Calculated properties

crystal; symmetry; system; theory; remark; result; expt.
trigonal ordered Ga0.75Al0.25P0.875As0.125; P3m1, trigonal; neutral P_Ga center (site 2 of 6), 48-atom cell; PBEsol; -; theoretical E_gap (HOMO-LUMO) 0.185 eV; -
cubic BaTiO3; Pm-3m; -; PET-MAD-S 1.6 (machine-learned potential); -; "polycrystalline shear modulus in the Voigt-Reuss-Hill approximation 114.1 GPa; VRH Young's modulus 279.5 GPa; VRH Poisson's ratio 0.225; longitudinal wave velocity of the polycrystalline aggregate 7.271 km s⁻¹; transverse sound velocity vt of the polycrystalline aggregate 4.333 km s⁻¹; Debye temperature from elastic wave velocities 611.4 K"; "Young's modulus 120 GPa (cubic, ceramic, above Tc); BaTiO3 (P4mm): shear modulus 37 GPa (298 K), longitudinal speed of sound 5470 m/s (298 K, poled ceramic, along poling axis, constant D (piezoelectrically stiffened)), transverse speed of sound 3160 m/s (298 K, poled ceramic, constant D (piezoelectrically stiffened)); BaTiO3 (tetragonal, P4mm): Poisson's ratio 0.332 (polycrystal, 293 K)"
(010) monoclinic ordered AlP0.25As0.75 surface; Cm, monoclinic; 6.0 Å film; LDA; -; theoretical VBM–CBM gap 1.1 eV; -
(100) tetragonal Sr4As2O surface; I4/mmm, tetragonal; 9.7 Å film; PBE; -; ionization potential 2.6 eV; -
(11-20) trigonal Pb2SnS2Se surface; P3m1, trigonal; 6.4 Å film; LDA; doubtful: it includes the strain energy of another functional's geometry; surface formation energy 0.5 J/m²; -
tetragonal BeCdSn2P4; I-4, tetragonal; Sb_Sn center (site 1 of 2), 1 in 8; PBEsol; doubtful: it includes the strain energy of another functional's geometry; ΔE_sub 1.4 eV; -
(010) orthorhombic FeCoB2 surface; Amm2, orthorhombic; 5.7 Å film; r2SCAN+rVV10; -; "DOS within ~0.2 eV of EF 0.564 states/eV per atom; spin polarization near the Fermi level -40.28 %; largest single-site spin moment (m_max) 2.581 μ_B"; -
Ga3AlAs4; P3m1; -; PBEsol; -; "theoretical maximum gap around the Fermi energy 0.297 eV; theoretical E_gap (HOMO-LUMO) 0.297 eV"; Ga0.75Al0.25As (alloy, F-43m): band gap 1.81 eV (film, 300 K, direct, reflectivity)
tetragonal La2Sb; I4/mmm, tetragonal; neutral V_La center (8-fold site), 30-atom cell, Sb-rich; PET-OMat-S (machine-learned potential); -; E_f -1.0 eV; -
rhombohedral Mg3GaAlO6; R3m, rhombohedral; neutral Al_i center, 44-atom cell, from the pure elements; PBE; -; E_f 2.2 eV; -
monoclinic AlIn4GaN6; Cm, monoclinic; -; PBEsol; -; "average distance between Al and its 4 nearest neighbours 1.900 Å; average distance between In and its 4 nearest neighbours 2.160 Å"; -
BaHg; Pm-3m; (110) surface, 8.7 Å film; PBEsol; -; DOS within ~0.2 eV of EF 0.882 states/eV per atom; -
monoclinic AgCd2CCl; Pm, monoclinic; neutral Cl_i center, 30-atom cell, from the pure elements; LDA; doubtful: it includes the strain energy of another functional's geometry; E_f 0.2 eV; -
GeCrTe3; -; neutral Te vacancy in a sheet, 30-atom cell, from the pure elements; r2SCAN; -; E_f 1.7 eV; -
CrB-type calcium monosilicide; -; Sb_Si center, 12.5% Sb; PBE+D3; doubtful: the average over energy may be far from the value at the Fermi level itself, and can even change the other way; DOS within ~0.4 eV of EF 0.439 states/eV per atom; -
marcasite iron ditelluride; -; Sb_Te center, 1 in 16; r2SCAN; -; "a-axis lattice constant 5.279 Å; b 6.243 Å; lattice parameter c 3.839 Å; mean dopant-site bond length (CN = 3) 2.579 Å; relative variation of the volume per atom -0.482 %"; -
PtPdSi2; P21/m; -; vdW-DF-cx; doubtful: it includes the strain energy of another functional's geometry; heat of formation -0.6 eV atom⁻¹; -
(11-20) wurtzite aluminum arsenide surface; P63mc, hexagonal; 8.0 Å film; PBEsol; -; "mean nearest-neighbour distance 2.428 Å; geometric slab thickness excluding atomic radii 6.456 Å; shortest interatomic contact 2.408 Å"; -
(100) orthorhombic PtNiGeSi surface; Pmn21, orthorhombic; 7.0 Å film; PBEsol; -; work function φ 4.8 eV; -
Bi5SbTe3Se6; -; sheet; PBEsol; doubtful; electron affinity (EA) 4.8 eV; -
rhombohedral ordered SnS1.75Te0.25; R3m, rhombohedral; neutral Sn_i center, 24-atom cell, from the pure elements; SevenNet-0 (machine-learned potential); -; E_f 0.0 eV; -
(100) orthorhombic sodium nitrite surface; Imm2, orthorhombic; 5.3 Å film; PBE+D2; doubtful: it includes the strain energy of another functional's geometry; surface formation energy 0.3 J/m²; -
KNi2Se2; I4/mmm; (101) surface, 11.1 Å film; PBEsol; -; DOS within ~0.2 eV of EF 1.069 states/eV per atom; -
(11-20) hexagonal Co2AsI surface; P-6m2, hexagonal; 10.8 Å film; BLYP; -; theoretical VBM–CBM gap 0.0 eV; -
zinc-blende InP; F-43m; (110) surface, 16.6 Å film; HSE06@PBE; -; ionization potential 5.6 eV; ionisation energy 5.69 eV (zincblende, (110) face, 300 K, photoemission)
orthorhombic ordered Sc0.75In0.25N; Cmmm, orthorhombic; -; optB88-vdW; -; cell volume per atom 12 Å^3/atom; -
rhombohedral Mg2BeCd2Te5; R3m, rhombohedral; -; PBE; -; "theoretical maximum gap around the Fermi energy 1.342 eV; theoretical E_gap (HOMO-LUMO) 1.342 eV"; -
PbCdTe2; P63mc; sheet, 2 layers; LDA; doubtful; work function φ 3.1 eV; -
hexagonal manganese diboride; P6/mmm, hexagonal; neutral N_i center, 24-atom cell; vdW-DF-cx; -; "DOS within ~0.4 eV of EF 0.460 states/eV per atom; spin polarization near the Fermi level -7.54 %; net μ_spin per cell 0.852 μ_B; largest single-site spin moment (m_max) 2.050 μ_B"; -
rock-salt tantalum monocarbide; -; neutral V_Ta center, 32-atom cell, C-rich; PET-OMat-S (machine-learned potential); -; E_f 2.3 eV; -
(110) cubic RuCuAl surface; F-43m, cubic; 4.0 Å film; PW91; -; ionization potential 4.3 eV; -
monoclinic ZrO2; P21/c; (010) surface, 7.8 Å film; PBE0@PBE; -; theoretical minimum vertical band gap 4.186 eV; bulk ZrO2 (monoclinic, P21/c): smallest direct gap 5.3 eV (electron energy loss spectroscopy)